SCAN run on Al2Rh in P4/mmm (remark: doubtful: it includes the strain energy of another functional's geometry) finished: ΔH_f = -0.86 eV/atom
Tersoff (force field) run on BC8 germanium, under biaxial strain of -1.5% in the (110) plane finished: volume = 20.6 Å3/atom [experimental value: unstrained Ge (Fd-3m): volume 22.63 Å³/atom (diffraction)]
PET-MAD-S 1.6 (machine-learned potential) run on AlBP2 in P-4m2 finished: volume = 15.8 Å3/atom
HSE06@PBE run on ordered Ga0.875Al0.125Sb in Pmm2, under biaxial strain of -2.4% in the (001) plane finished: calculated minimum vertical band gap = 0.921 eV
LDA run on Sn2S3Se in P3m1 finished: calculated minimum vertical band gap = 0.890 eV
PBE run on SrMn2O4 in C2/c (remark: doubtful) finished: direction-averaged hole mass m_h (harmonic mean) = 2.310 m_0
r2SCAN run on LiLa2FeO6 in R-3, -2.4% biaxial strain in the (0001) plane finished: volume = 10.9 Å3/atom
PBEsol run on NbWSi4 in Amm2, +2.25% biaxial strain in the (010) plane, other dimensions held finished: density of electronic states g(E) within roughly 0.2 eV on either side of the Fermi level = 0.620 states/eV per atom
PBEsol run on NaScO2 in I41/amd, at 1.5 GPa finished: volume = 11.1 Å3/atom [experimental value: NaScO2 (R-3m) at ambient pressure: volume 11.77 Å³/atom (diffraction)]
r2SCAN run on NaCuSe in P4/nmm finished: Hill-averaged shear modulus G_H = 23.34 GPa, polycrystalline Young's modulus (Hill) = 60.00 GPa, elastic stiffness coefficient c11 = 95.22 GPa, elastic stiffness coefficient c12 = 15.38 GPa, elastic stiffness coefficient c13 = 31.47 GPa
PBE run on Sn2GeSi in Cm, +0.8% uniaxial strain along [100] finished: longest center-to-vertex distance in the Si coordination polyhedron = 2.665 Å, mean transverse normal strain = -0.165 %
PBE+D3 run on Sn3ZnO4 in Pmm2, +1% biaxial strain in the (001) plane finished: volume = 18.2 Å3/atom
MACE-MPA-0 (machine-learned potential) run on Sr2HfTiO6 in Amm2, under uniaxial strain of -2.4% in the [100] direction finished: energy difference ΔE with respect to the unstrained lattice = 6.026 meV per atom, axial stress under uniaxial loading (tensile positive) = -5.989 GPa
LAK run on TiN (titanium mononitride) finished: density of electronic states g(E) within roughly 0.2 eV on either side of the Fermi level = 0.396 states/eV per atom, Fermi velocity averaged over the Fermi surface = 7.484 10⁵ m/s
PBEsol run on CuGaSTe in Amm2 finished: ρ = 5.375 g/cm^3, average distance from each atom to its closest neighbor = 2.373 Å, unit-cell parameter a = 8.070 Å, b-axis lattice constant = 8.040 Å, c-axis lattice parameter = 11.16 Å
PET-OMat-S (machine-learned potential) run on InGaSe2, sheet, +1.6% uniaxial strain in its plane, at right angles to a shortest lattice vector, other dimensions held finished: lowest zone-centre optic mode frequency (negative when imaginary) = 41.49 cm-1